First-principles data

DFT (r2SCAN) predicts that monoclinic In₂CdTe₂Se₂ (C2, no. 5) (remark: doubtful) has a total (electronic + ionic) dielectric constant of 10.9.
SOGGA gives tetragonal ZnLiKTe₂ (I4̄m2, no. 119) a total (electronic + ionic) dielectric constant of 12.2.
DFT (PBEsol) predicts that magnesium metagermanate ilmenite (-3% axial strain along [0001] at fixed cross-section) has a total (electronic + ionic) dielectric constant of 10.3. Measurements on unstrained MgGeO3 (Pbca) find a static permittivity of 6.8 (polycrystal, microwave dielectric measurement).
DFT (r2SCAN) gives LuNbO4 (F-43m) a total (electronic + ionic) dielectric constant of 3.8. As measured, LuNbO4 (C2/c) has a static permittivity of 17.4 (ceramic, microwave frequency (GHz)).
DFT (r2SCAN) gives Rb2TiCl6 (R-3) (on the lattice of Rb2ZrCl6) a total (electronic + ionic) dielectric constant of 7.9.
DFT (PBEsol) predicts that cubic PbRhNb (F4̄3m, no. 216) (remark: doubtful) has a total (electronic + ionic) dielectric constant of 35.4.
DFT (r2SCAN) predicts that rhombohedral RbBrF₂ (R3̄m, no. 166) (-0.75% isotropic strain within the (0001) plane) has a total (electronic + ionic) dielectric constant of 5.1.
DFT (PBEsol) gives hexagonal InGaO3 (P63/mmc) (+0.75% shear strain between [0001] and [11-20]) a total (electronic + ionic) dielectric constant of 12.8.